Calculated properties

According to MACE-MPA-0 (machine-learned potential), Mg2CdZnO4 (#156) (+2.25% shear strain between [1-100] and [0001]) (remark: without LO-TO splitting) has an ω_max(Γ) of 567 cm^-1.
At the LDA level, Al3InAs4 (#215) (on the lattice of InGa3As4) (remark: without LO-TO splitting) shows an ω_max(Γ) of 369 cm^-1.
At the LDA level, Ga2AlAs3 (#156) (remark: without LO-TO splitting) shows an ω_max(Γ) of 372 cm^-1.
At the PBE level, Cd4S3Se (#156) (-1.5% biaxial strain in the (0001) plane, other dimensions held) (remark: without LO-TO splitting) shows an ω_max(Γ) of 290 cm^-1.
According to PET-MAD-S 1.6 (machine-learned potential), V2Se5 (#139) (remark: without LO-TO splitting) has an ω_max(Γ) of 291 cm^-1.
When InN (F-43m) is measured, the highest zone-centre phonon is 457 cm⁻¹ (film, Raman scattering). At the PBE level, rock-salt InN (Fm-3m) (remark: without LO-TO splitting) shows an ω_max(Γ) of 250 cm^-1.
At the PET-OMat-S (machine-learned potential) level, CdHgS2 (#156) (remark: without LO-TO splitting) shows an ω_max(Γ) of 274 cm^-1.
According to revPBE, Al2Ni (#164) (remark: without LO-TO splitting) has an ω_max(Γ) of 358 cm^-1.
At the WC level, BaSnTi2O6 (#38) (remark: without LO-TO splitting) shows an ω_max(Γ) of 797 cm^-1.
At the MACE-MPA-0 (machine-learned potential) level, InGaAlN3 (#44) (remark: without LO-TO splitting) shows an ω_max(Γ) of 579 cm^-1.
At the PBE level, SrNaIn2 (#225) (-2.4% uniaxial strain along [110], other dimensions held) (remark: without LO-TO splitting) shows an ω_max(Γ) of 156 cm^-1.
At the PET-OMat-S (machine-learned potential) level, Pb2SeTe (#166) (+0.5% biaxial strain in the (0001) plane) (remark: without LO-TO splitting) shows an ω_max(Γ) of 118 cm^-1.
At the PBEsol level, K3CuCr2O8 (#164) (remark: without LO-TO splitting) shows an ω_max(Γ) of 973 cm^-1.
At the PBE level, hcp thallium (-1% biaxial strain in the (0001) plane) (remark: doubtful: the k-mesh, or the interpolation on it, may be too coarse; without LO-TO splitting) shows an ω_max(Γ) of 80 cm^-1.
According to PET-OMat-S (machine-learned potential), CsK (Pm-3m) (-1% biaxial strain in the (001) plane) (remark: without LO-TO splitting) has an ω_max(Γ) of 46 cm^-1.
At the PBE level, GaBP2 (#160) (remark: without LO-TO splitting) shows an ω_max(Γ) of 711 cm^-1.
When unstrained InGaP2 (alloy, F-43m) is measured, the highest zone-centre phonon is 372 cm⁻¹ (infrared transmission). According to r²SCAN, InGaP2 (#156) (-4.5% biaxial strain in the (0001) plane, other dimensions held) (remark: without LO-TO splitting) has an ω_max(Γ) of 411 cm^-1.
At the rigid-ion Morse (force field) level, Ca6ZnCoTi2O12 (#155) (remark: without LO-TO splitting) shows an ω_max(Γ) of 801 cm^-1.
In experiments on unstrained H2CdO2 (P-3m1), the highest zone-centre phonon is 3607 cm⁻¹ (powder, infrared absorption). At the LDA level, beta-H2CdO2 (-1.6% biaxial strain in the (0001) plane) (remark: without LO-TO splitting) shows an ω_max(Γ) of 3499 cm^-1.
At the PBE level, In2ScAlN4 (Cm) (on the lattice of In2GaAlN4) (remark: without LO-TO splitting) shows an ω_max(Γ) of 664 cm^-1.
According to SevenNet-0 (machine-learned potential), Ca3ZnSe4 (#221) (remark: without LO-TO splitting) has an ω_max(Γ) of 192 cm^-1.
At the SevenNet-l3i5 (machine-learned potential) level, alpha-quartz BeF2 (P3121) (remark: without LO-TO splitting) shows an ω_max(Γ) of 821 cm^-1.
At the MACE-MPA-0+D3(BJ) (machine-learned potential) level, CdSn2Zn3O6 (#25) (remark: without LO-TO splitting) shows an ω_max(Γ) of 601 cm^-1.
According to Tersoff (force field), GeSi7 (P-43m) (remark: without LO-TO splitting) has an ω_max(Γ) of 527 cm^-1.